SbGaN₂ (space group P3m1) was studied in GW (G₀W₀@PBE), where its calculated smallest direct gap equals 1.069 eV.
GeSnO₃ (space group Amm2) was studied in r2SCANh, where its calculated smallest direct gap equals 3.550 eV.
Within WC, La2ScAl3O9 (space group Cmmm) (at 8 GPa) is found to have a calculated smallest direct gap of 2.562 eV.
Within HSE06@PBE, In₄Te₂SeS (space group P3m1) (-2% biaxial strain in the (0001) plane) is found to have a calculated smallest direct gap of 0.808 eV.
NaMgP (space group P6₃mc) was studied in HSEsol, where its calculated smallest direct gap equals 1.463 eV.
Within r2SCANh, GaScO₃ (space group R3̄c) (on the lattice of InScO3) is found to have a calculated smallest direct gap of 3.843 eV.
CuAu-ordered GaSb₀.₅As₀.₅ (space group P4̄m2) was studied in PBE0, where its calculated smallest direct gap equals 1.150 eV. In the lab, GaSb0.5As0.5 (alloy, F-43m) shows a band gap of 0.81 eV.
β-GaS (space group P63/mmc) (-1.5% biaxial strain in the (0001) plane) was studied in HSE06@PBE, where its calculated smallest direct gap equals 2.940 eV. As measured, unstrained GaS (P63/mmc) has a smallest direct gap of 2.83 eV (single crystal, 298 K, peak position, possibly excitonic, reflection peak).
MgGeSb₂ (space group Pna2₁) was studied in r2SCANh, where its calculated smallest direct gap equals 1.249 eV.
cubic SrTiO₃ was studied in GW (G₀W₀@PBE), where its calculated smallest direct gap equals 3.670 eV. As measured, it has a smallest direct gap of 3.77 eV (cubic perovskite, single crystal, 300 K, spectroscopic ellipsometry).
Within HSEsol, a two-dimensional crystal of TiS₂ is found to have a calculated smallest direct gap of 1.031 eV.
ordered ZnS₀.₅Se₀.₅ (space group P3m1) was studied in DFT-PBE, where its calculated smallest direct gap equals 1.384 eV.
Within B3LYP, CdTiO3 (space group R3c) (on the lattice of CdZrO3) is found to have a calculated smallest direct gap of 4.346 eV. Measurements on unstrained CdTiO3 (Pnma) find a band gap of 2.8 eV (powder, diffuse reflectance).
Within DFT-PBE, CdBiS₂Cl (space group Pnma) (-1% biaxial strain in the (100) plane) is found to have a calculated smallest direct gap of 2.044 eV.
ordered Ge₀.₇₅Si₀.₂₅ (space group P4̄m2) was studied in HSE06@PBE, where its calculated smallest direct gap equals 1.191 eV.
Within DFT (r2SCAN), ZrCoBi (space group F4̄3m) (-1.5% uniaxial strain along [001]) is found to have a calculated smallest direct gap of 1.904 eV.
Within revPBE, wurtzite ZnTe (space group P6₃mc) is found to have a calculated smallest direct gap of 1.439 eV. When ZnTe (P63mc) is measured, the band gap is 2.3 eV (nanostructure, micro-photoluminescence of single nanowires at room temperature).
Ag₂TaNbO₆ (space group R3) (+3.6% biaxial strain in the (0001) plane) was studied in HSE06@PBE, where its calculated smallest direct gap equals 3.635 eV.
Ga₆P₅As (space group P3m1) (+4.5% shear strain between [0001] and [1-100]) was studied in DFT (LDA), where its calculated smallest direct gap equals 0.908 eV.
Within DFT (LDA), Ga₂InAlP₄ (space group P3m1) is found to have a calculated smallest direct gap of 0.865 eV.
Within HSE06@PBE, B4 MgO (+2% biaxial strain in the (10-10) plane) is found to have a calculated smallest direct gap of 4.930 eV. Experiment gives unstrained MgO (magnesia, Fm-3m) a band gap of 7.8 eV.
Mg2SSe (space group P4/mmm) (+1.5% uniaxial strain along [110]) was studied in GW (G₀W₀@PBE), where its calculated smallest direct gap equals 3.492 eV.
CdHgSSe (space group P3m1) (+0.8% uniaxial strain along [0001]) was studied in hybrid DFT (HSE06), where its calculated smallest direct gap equals 0.494 eV.
Li2AgCl3 (space group Immm) was studied in GW (G₀W₀@PBE), where its calculated smallest direct gap equals 5.612 eV.
Within PBE0@PBE, NaLaZr₂O₆ (space group Fm3̄m) is found to have a calculated smallest direct gap of 5.428 eV.
SnGe2SiO8 (space group P3) was studied in HSE06@PBE, where its calculated smallest direct gap equals 4.860 eV.
Within hybrid DFT (HSE06), CsPbBr₂Cl (space group P4/mmm) (-1% biaxial strain in the (110) plane) is found to have a calculated smallest direct gap of 1.796 eV. As measured, unstrained CsPbBr2Cl (alloy, Pnma) has a band gap of 2.59 eV.
ordered GaP₀.₅As₀.₅ (space group P3m1) was studied in hybrid DFT (HSE06), where its calculated smallest direct gap equals 1.371 eV. When GaP0.5As0.5 (alloy, F-43m) is measured, the smallest direct gap is 2.04 eV (polycrystal, 1e+17 carriers per cm³, 300 K, electroreflectance).
A two-dimensional crystal of NaAlI₄ was studied in PBE0@PBE, where its calculated smallest direct gap equals 3.571 eV.
Within HSE06@PBE, PbCaHf₂O₆ (space group I4̄2m) is found to have a calculated smallest direct gap of 4.835 eV.
Within SCAN, Sr₄Nb₂O₉ (space group P3̄m1) is found to have a calculated smallest direct gap of 3.481 eV.
Within DFT-PBE, In2PAs (space group P3m1) (remark: doubtful: the gap is so narrow that the bands may be crossed or inverted) is found to have a calculated smallest direct gap of 0.142 eV.